First-principles data

| formula | symmetry | functional | volume [Å³/atom] | measured |
|---|---|---|---|---|
| dibismuth tetroxide (BiO2) | C2/c | DFT (PBEsol) | 14.1 | volume = 13.98 Å³/atom (diffraction) |
| magnesium telluride (MgTe) | Cmc21 | r2SCAN meta-GGA | 33.7 | MgTe (P63mc): volume = 33.00 Å³/atom (diffraction) |
| NbPd | P4/mmm | PET-MAD-S 1.6 (machine-learned potential) | 16.1 | - |
| ordered PbSe0.5Te0.5 | I41/amd | r2SCAN meta-GGA | 32.3 | - |
| Sr2PdNiAs4 | Amm2 | SevenNet-l3i5 (machine-learned potential) | 21.3 | - |
| Au3Sn3BiSb2 | P1 | r2SCAN meta-GGA | 26.1 | - |
| Ru2CuAl3 | P4/mmm | PET-OMat-S (machine-learned potential) | 13.5 | - |
| Hf3Zr3CoIn2 | P-62m | DFT (PBEsol) | 20.4 | - |